cadmium zinc oxide (CdZn$_{2}$O$_{3}$) (space group P31m) / CAM-B3LYP / calculated smallest direct gap 4.782 eV
In5Al2As4P3 (space group R3m), +6.75% shear strain between [1-100] and [0001] / DFT-HSE06 / calculated smallest direct gap 0.979 eV / ΔE vs. the undeformed cell 11.74 meV/atom / σ$_{shear}$ 2.201 GPa
Cs$_{2}$SiCl$_{5}$Br (space group I4mm), using the Cs$_{2}$GeCl$_{5}$Br cell parameters / DFT-HSE06 / calculated smallest direct gap 4.156 eV
H2InBr5 (space group P1) / vdW-DF3-opt1 / calculated smallest direct gap 2.603 eV
Ti2S4Br3Cl (space group P1) / rev-vdW-DF2 / calculated smallest direct gap 0.845 eV
ZnAgLiSiSe$_{3}$Te (space group P1) / evGW0@PBEsol / calculated smallest direct gap 1.987 eV
layered hexagonal MoMgN$_{2}$, (11-20) in-plane biaxial strain of +2.4% / DFT-HSE06 / calculated smallest direct gap 2.302 eV
silver scandium tin oxide (AgScSnO$_{4}$) (space group I-4) / vdW-DF3-opt1 / calculated smallest direct gap 1.361 eV
AlSiCN (space group P3m1), under 2 GPa pressure / DFT-HSE06 / calculated smallest direct gap 5.512 eV
cesium rubidium iridium oxide (CsRb$_{2}$Ir$_{3}$O$_{6}$) (space group Cm) / r2SCAN-L / calculated smallest direct gap 2.052 eV
molybdenum dinitride (MoN$_{2}$) (space group P6$_{3}$/mmc), uniaxially strained by +1.2% along [11-20] / DFT-HSE06 / calculated smallest direct gap 1.537 eV
strontium yttrium oxide (SrY$_{2}$O$_{4}$) (space group Fd-3m) / DD-RSH-CAM / calculated smallest direct gap 7.116 eV [experiment: SrY2O4 (Pnma): band gap = 6.1 eV (vacuum-ultraviolet reflectance)]
Sn$_{2}$CdSe$_{2}$Te (space group P3m1), +3% biaxial strain parallel to (0001), zero out-of-plane strain / rev-vdW-DF2 / calculated smallest direct gap 0.369 eV
GaHg$_{2}$AgSe$_{2}$S$_{2}$ (space group Cm) / evGW0@r2SCAN / calculated smallest direct gap 0.635 eV
TaRb$_{2}$SCl$_{5}$ (space group I4mm) / RS-DDH / calculated smallest direct gap 4.848 eV
Ge7Si (space group Cm) / GFN1-xTB (tight binding) / calculated smallest direct gap 0.177 eV
CuH$_{4}$WNS$_{4}$ (space group I-4) / DD-PBE0+SOC / calculated smallest direct gap 3.163 eV
alpha-selenium dioxide, (001) in-plane biaxial strain of -3% / mBJ / calculated smallest direct gap 4.953 eV
Bi$_{2}$OS$_{2}$ (space group P4/nmm), (110) in-plane biaxial strain of -1.5% / HSE06+D3 / calculated smallest direct gap 1.169 eV / ΔE vs. the undeformed cell 5.537 meV/atom / avg. in-plane stress (+ = tension) -2.691 GPa [experiment: Bi2OS2 (P4/nmm): optical gap = 0.99 eV (from a Tauc plot that assumes a direct transition, at an unstated temperature, by diffuse reflectance, on a powder)]
TlTeH (space group P-1) / DFT-HSE06 / calculated smallest direct gap 0.694 eV
Li$_{2}$KBP$_{2}$ (space group I4/mmm) / DFT-r2SCAN / calculated smallest direct gap 2.018 eV
BiN2F5 (space group Immm) / DSH+SOC / calculated smallest direct gap 8.300 eV
lutetium tantalate (LuTaO$_{4}$) (space group P2/c) / HSE03 / calculated smallest direct gap 5.946 eV
SiGe9 (space group Cm) / DFT-PBEsol / calculated smallest direct gap 0.239 eV
ordered In$_{0.5}$Ga$_{0.25}$Al$_{0.25}$Sb (space group I-42m) / DFT-HSE06 / calculated smallest direct gap 0.735 eV
Ga2AlN3 (space group I-4m2), -2.25% biaxial strain in the (110) plane, other dimensions held / DFT-HSE06 / calculated smallest direct gap 4.083 eV [experiment: Ga2AlN3 (alloy, P63mc): band gap = 4.09 eV (film, photoluminescence peak)]
NaBaLaI6 (space group P3) / DFT-r2SCAN / calculated smallest direct gap 2.631 eV
Cu$_{2}$MgSiS$_{4}$ (space group Pmn2$_{1}$) / sX-LDA / calculated smallest direct gap 3.013 eV [experiment: band gap = 3.2 eV (powder, UV/Vis/NIR diffuse reflectance)]
2H-molybdenum ditelluride, uniaxially strained by -0.5% along [11-20] / DFT-HSE06 / calculated smallest direct gap 1.433 eV [experiment: unstrained MoTe2 (P63/mmc): smallest direct gap = 1.03 eV (room-temperature photoluminescence)]
HfSeTe (space group P3m1), (0001) in-plane biaxial strain of +1% / r2SCAN+rVV10 / calculated smallest direct gap 1.002 eV
Al2Se5 (space group I4/m), -1% uniaxial strain along [100] / DFT-HSE06 / calculated smallest direct gap 2.527 eV
zirconium palladium oxide (ZrPd$_{2}$O$_{6}$) (space group P-31m), uniaxially strained by +1% along [1-100] / HLE17 / calculated smallest direct gap 1.209 eV